## Ti4NbN5 (R-3m)
PET-OMAD-S (machine-learned potential) results
elastic constant C44: 196.6 GPa
Poisson's ratio (Hill average): 0.265
longitudinal speed of sound in a polycrystal: 8.881 km/s
transverse speed of sound in a polycrystal: 5.021 km/s
elastic Debye temperature: 784.2 K

## aluminum phosphate (I-4)
HSE06@PBE results
calculated smallest direct gap: 7.658 eV

## alpha-cobalt (P63/mmc), (0001) in-plane biaxial strain of -1%
GGA-PBE results
remark: doubtful
mean Fermi velocity: 3.507 10⁵ m/s

## TiTaAl4 (Amm2), under uniaxial strain of -3% in the [010] direction, other dimensions fixed
GGA-PBEsol results
density of states within about 0.2 eV of the Fermi level: 0.415 states/eV per atom
energy relative to the unstrained cell: 10.26 meV/atom
uniaxial stress, positive in tension: -7.155 GPa

## GST (Cm)
GGA-PBEsol results
volume: 30 Å³/atom

## TiSiC2 (R3m)
DFT-LDA results
volume: 11 Å³/atom

## Na4PbO3 (Cc)
r²SCAN results
electron effective mass: 1.54 m_e

## In2SbI (P63mc)
PET-OMat-S+D3(BJ) (machine-learned potential) results
volume: 40 Å³/atom

## Pb2WMoO8 (I-4)
PET-OMat-S (machine-learned potential) results
elastic constant C44: 21.24 GPa
Poisson's ratio (Hill average): 0.344
longitudinal speed of sound in a polycrystal: 3.646 km/s
transverse speed of sound in a polycrystal: 1.776 km/s
elastic Debye temperature: 237.6 K

## LaIr5 (P6/mmm), at the lattice parameters of LaNi5
GGA-PBE results
density of states within about 0.2 eV of the Fermi level: 0.997 states/eV per atom

## Ba3SrNb2O9 (P63/mmc), at 6 GPa
HSE06@PBE results
calculated band gap: 5.2 eV

## AlCu2InO4 (P-3m1), (0001) in-plane biaxial strain of -1.6%
MACE-MPA-0+D3(BJ) (machine-learned potential) results
lowest optical phonon at the zone centre (negative if imaginary): 49.05 cm⁻¹

## Pb2HfZrO6 (R3m), (11-20) in-plane biaxial strain of +2.4%
HSE06@PBE results
calculated smallest direct gap: 4.439 eV

## GeBi2Sb2Te7 (P-3m1)
DFT-LDA results
volume: 30 Å³/atom

## Cr3Ir (Pm-3n), under uniaxial strain of +1.6% in the [110] direction, other dimensions fixed
r²SCAN results
density of states within about 0.2 eV of the Fermi level: 1.466 states/eV per atom
uniaxial stress, positive in tension: 6.644 GPa

## antifluorite rubidium sulfide (Fm-3m)
GW (G0W0 from LDA) results
calculated band gap: 3.5 eV

## CuAgCl2 (P4/mmm)
GGA-PBE results
shear modulus (Hill average): 5.76 GPa
Young's modulus (Hill average): 16.62 GPa
elastic constant C11: 55.98 GPa
elastic constant C12: 42.21 GPa
elastic constant C13: 45.18 GPa
elastic constant C33: 54.39 GPa

## ordered Hf0.5Zr0.5N (P-3m1)
MACE-MPA-0 (machine-learned potential) results
shear modulus (Hill average): 127.1 GPa
Young's modulus (Hill average): 324.8 GPa
elastic constant C11: 462.5 GPa
elastic constant C12: 138.1 GPa
elastic constant C13: 140.4 GPa
elastic constant C33: 427.0 GPa

## indium arsenide (Immm)
PET-MAD-S 1.6 (machine-learned potential) results
volume: 23 Å³/atom
experimental value: InAs (F-43m): volume = 27.79 Å³/atom (diffraction)

## ScMnCo (Imma)
PET-OMat-S (machine-learned potential) results
remark: not the ground state; without LO-TO splitting
highest zone-center phonon: 313 cm-1

## Ta2NbN3 (P-62c)
GGA-PBEsol results
density of states within about 0.4 eV of the Fermi level: 0.113 states/eV per atom
shear modulus (Hill average): 190.6 GPa
Young's modulus (Hill average): 476.8 GPa
elastic constant C11: 545.5 GPa
elastic constant C12: 221.5 GPa
elastic constant C13: 164.4 GPa

## Li4SrSe2Br2 (P4/mmm), -0.75% axial strain in the [110] direction
GGA-PBE results
calculated smallest direct gap: 2.686 eV

## TiVSi4 (Amm2)
GGA-PBE results
density of states within about 0.2 eV of the Fermi level: 0.489 states/eV per atom

## cadmium iodide, 2D slab
GGA-PBE results
ionization potential: 6.4 eV